{"compound": "tetragonal InGa5As2N8", "space_group": "P-42m, no. 111", "method": "DFT (PBEsol)", "remark": "without LO-TO splitting", "highest optical phonon frequency at Γ [cm⁻¹]": 612}
{"compound": "rhombohedral WMoC", "space_group": "R3m, no. 160", "method": "PET-MAD-S 1.6 (machine-learned potential)", "K0 [GPa]": 298}
{"compound": "trigonal CdSiAsCl", "space_group": "P3m1, no. 156", "system": "at 2 GPa", "method": "rev-vdW-DF2", "cell length a [angstrom]": 4.092, "lattice parameter c [angstrom]": 13.46, "mass density [g/cm^3]": 4.271, "mean NN distance [angstrom]": 2.504, "minimum distance from Cl to its nearest neighbors [angstrom]": 2.369, "maximum first-shell bond length around chlorine [angstrom]": 2.748}
{"compound": "Mn2SeTe", "space_group": "P-6m2", "system": "-1.6% biaxial strain in the (0001) plane", "method": "r2SCAN meta-GGA", "maximum local spin moment [Bohr magnetons]": 4.228}
{"compound": "cubic perovskite LaAlO3", "system": "[110]–[001] shear strain: +1.5%", "method": "PET-OMat-S (machine-learned potential)", "energy relative to the unstrained structure [meV/atom]": 1.167, "shearing stress [GPa]": 2.233}
{"compound": "rhombohedral Hg2NBr", "space_group": "R3m, no. 160", "system": "at 4 GPa", "method": "HSE06 hybrid DFT", "theoretical bandgap [eV]": 0.0}
{"compound": "TiO2(B)", "system": "+1.6% equibiaxial strain in (001)", "method": "AM05", "remark": "doubtful", "reciprocal of the direction-averaged inverse hole effective mass [m_0]": 3.972, "measured": "unstrained TiO2 (anatase, I41/amd): hole mass 0.8 m_e"}
{"compound": "monoclinic SrHfTa2O8", "space_group": "Cm, no. 8", "method": "HSE06@PBE", "theoretical direct band gap [eV]": 5.372}
{"compound": "wurtzite CdTe", "system": "at 2 GPa", "method": "Stillinger-Weber (force field)", "volume [Å3/atom]": 32, "measured": "CdTe (F-43m) at ambient pressure: volume 34.01 Å³/atom (diffraction)"}
{"compound": "wurtzite AlSb", "system": "[1-100]–[0001] shear strain: +3%", "method": "DFT (PBEsol)", "remark": "without LO-TO splitting", "highest optical phonon frequency at Γ [cm⁻¹]": 319, "measured": "unstrained AlSb (F-43m): highest zone-centre phonon 319 cm⁻¹ (infrared reststrahlen reflectivity)"}
{"compound": "tetragonal Hf4CrN5", "space_group": "I4/m, no. 87", "method": "RPBE", "N(E) within ~0.2 eV of EF [states/eV per atom]": 0.390, "spin polarisation near the Fermi level [%]": 14.37, "maximum local spin moment [Bohr magnetons]": 2.106}
{"compound": "Sn2GeSeTe2", "space_group": "P3m1", "method": "DFT (PBEsol)", "G_Hill [GPa]": 27.12, "VRH Young's modulus [GPa]": 67.46, "elastic tensor component C11 [GPa]": 89.94, "elastic tensor component C12 [GPa]": 21.86, "elastic tensor component C13 [GPa]": 30.22}